| Crystal | Symmetry | System | measured | Functional | Remark | Result |
|---|---|---|---|---|---|---|
| WOCl4 | I4 | +1% biaxial strain in the (001) plane | - | HSE06 | - | calculated band gap 2.57 eV |
| Hf<sub>4</sub>PbGeAs<sub>6</sub> | I-42m, No. 121 | - | - | HSE06 | - | density of states within about 0.4 eV of the Fermi level 0.347 states/eV per atom; highest zone-centre vibration of the computed cell 251.6 cm⁻¹; energy of mixing from Hf2GeAs3 and Hf2PbAs3 in the P-4m2 structure 21.09 meV/atom |
| SrLi<sub>2</sub>GeS<sub>2</sub>Se<sub>2</sub> | C2, No. 5 | +2% equibiaxial strain in (001) | - | PBEsol | without LO-TO splitting | highest zone-center phonon frequency 369 cm-1 |
| triclinic Na₂AgTlBr₅Cl | P1 | - | - | r²SCAN | - | mean distance from Br to its 4 nearest neighbours 2.897 Å |
| zinc-blende SiGe | - | biaxially strained by +2% in the (110) plane, cell otherwise fixed | - | GFN1-xTB (tight binding) | - | energy relative to the unstrained cell 9.721 meV/atom; mean in-plane stress, positive in tension 3.183 GPa |
| KLi<sub>2</sub>BN<sub>2</sub> | I4/mmm, No. 139 | - | - | PBEsol | - | hole mass (harmonic mean over directions) 1.232 m_e; shear modulus (Hill average) 29.04 GPa; Young's modulus (Hill average) 74.88 GPa; elastic constant C11 98.13 GPa; elastic constant C12 46.51 GPa |
| MgY<sub>4</sub>Se<sub>7</sub> | Cm, No. 8 | - | - | r²SCAN | - | bulk modulus 65 GPa |
| CdSnPSb | I2<sub>1</sub>2<sub>1</sub>2<sub>1</sub>, No. 24 | - | - | HSE06 | - | calculated band gap 0.33 eV |
| S (sulfur) | Cmme, No. 67 | - | S (Fddd): volume 25.76 Å³/atom (298 K, diffraction) | HSE06+D3 | - | volume 26.2 Å³/atom |
| LiLaS2 | R3m | - | - | r²SCAN | - | density 3.505 g/cm³; mean distance to the nearest neighbour 2.775 Å; lattice constant a 4.117 Å; lattice constant c 20.33 Å; mean distance from the Li site to its 6 nearest neighbours 2.980 Å |
| LaPt<sub>3</sub>Zn<sub>2</sub> | P6/mmm, No. 191 | - | - | r²SCAN | - | calculated band gap 0.00 eV |
| InAl<sub>6</sub>P<sub>6</sub>As | R3m, No. 160 | - | - | LDA | - | hole mass (harmonic mean over directions) 0.373 m_e |
| ZnSe (zinc selenide) | - | sheared by +2.25% between the [110] and [001] axes | unstrained ZnSe (sphalerite, F-43m): thermal conductivity 19 W/(m K) | PET-OMat-S (machine-learned potential) | - | mean lattice thermal conductivity at 300 K 15.42 W/(m K); mean lattice thermal conductivity at 300 K with a single isotope of each element 16.23 W/(m K) |
| CsCl-type CoGa | - | at 3 GPa | - | PET-OMAD-S (machine-learned potential) | - | bulk modulus 196 GPa |
| SnPb<sub>2</sub>SiO<sub>8</sub> | Cmmm, No. 65 | - | - | HSE06 | - | calculated smallest direct gap 1.269 eV |
| Ga (gallium) | Cmcm, No. 63 | at 12 GPa | - | mTASK | - | density of states within about 0.2 eV of the Fermi level 0.275 states/eV per atom |